Simulation summary

PBEsol gives TiPdSi₂ (space group Pmc2₁, No. 26) (biaxially strained by +3% in the (001) plane) (remark: doubtful: the average over energy may be far from the value at the Fermi level itself, and can even change the other way) a near-Fermi-level density of states (DOS, window half-width ≈ 0.2 eV) of 0.422 states/eV per atom. SevenNet-0+D3(BJ) (machine-learned potential) predicts that MgPbO₂ (space group P4mm, No. 99) has a B_0 of 34 GPa. Experimentally, Si2Ni (Fm-3m) has a volume of 13.17 Å³/atom (diffraction). RPBE gives Si2Ni (space group Fm-3m) a mean atomic volume of 13.7 A^3/atom. PBE gives NaCuBr₂ (space group P4/mmm, No. 123) a formation energy per atom of -0.85 eV per atom. HSE06@PBE gives GeSi2O6 (space group C222) (+0.5% biaxial strain in the (001) plane) a calculated band gap of 6.71 eV. Measurements on PtS2 (P-3m1) find a highest zone-centre phonon of 343 cm⁻¹ (film, Raman). GFN1-xTB (tight binding) gives 1T-PtS₂ (remark: doubtful: it relaxed to a cell whose proportions differ from the given one's by over 8%; without LO-TO splitting) a highest optical phonon frequency at Γ of 256 1/cm. GFN1-xTB (tight binding) predicts that Si₈CGe₇ (space group C2, No. 5) (biaxially strained by +0.75% in the (001) plane) has a hole effective mass (harmonic mean over directions) of 0.279 m0, an E_strained − E_unstrained of 1.114 meV per atom and a mean biaxial stress (tension positive) of 1.113 GPa. r2SCAN predicts that W3MoO12 (space group Amm2) (+2.4% uniaxial strain along [010], other dimensions held) (remark: doubtful) has a hole effective mass (harmonic mean over directions) of 1.645 m0 and an E_strained − E_unstrained of 8.014 meV per atom.